Calculated properties

Compound, Space group, Case, Functional, Remark, Result, experiment
CuCa2S3, "P-6, #174", -, PET-OMat-S (machine-learned potential), -, elastic modulus C11 48.84 GPa; elastic modulus C12 71.16 GPa; elastic modulus C13 17.29 GPa; elastic modulus C33 48.75 GPa; elastic modulus C44 -2.79 GPa, -
GaInPAs, "R3m, #160", +1.5% biaxial strain in the (0001) plane, r2SCAN, -, energy relative to the unstrained structure 4.864 meV/atom; avg. in-plane stress (+ = tension) 2.123 GPa, -
rutile RuO2, -, -, PBE, doubtful: it includes the strain energy of another functional's geometry, formation energy per atom -1.02 eV atom⁻¹, formation enthalpy -72.8 kcal/mol (298 K)
SnHfS4, -, freestanding sheet, revPBE, -, calculated E_gap 0.31 eV, -
MnLaPO, "P4/nmm, #129", at 4 GPa, HSE06, -, calculated Eg (direct) 1.824 eV; largest local magnetic moment (spin contribution) 3.914 μ_B, "MnLaPO (P4/nmm) at ambient pressure: band gap 1.0 eV (295 K, infrared transmission); MnLaPO (ZrCuSiAs type tetragonal, P4/nmm) at ambient pressure: ordered moment 3.28 μB (powder, for Mn, neutron diffraction)"
Sn2CdAu, "P-3m1, #164", -, PBE, -, density of states within about 0.4 eV of the Fermi energy 0.371 states/eV per atom, -
hcp Sc, "P6_3/mmc, #194", +0.75% biaxial strain in the (10-10) plane, MACE-MPA-0 (machine-learned potential), without LO-TO splitting, top zone-centre optical mode 219 cm⁻¹, unstrained Sc (P63/mmc): highest zone-centre phonon 230.5 cm⁻¹ (inelastic neutron scattering)
face-centered cubic Cu, -, -, GFN1-xTB (tight binding), -, isotropic aggregate VP 3.649 km/s; vt (polycrystal) 1.681 km/s; Debye temperature ΘD from the average sound velocity 234.1 K, "longitudinal speed of sound 4660 m/s, or 4.66 km/s (ultrasonic), transverse speed of sound 2.26 km/s (polycrystal, 293 K), Debye temperature 315 K (3-layer polytype, calorimetric, fitted where Cm = half of 3R)"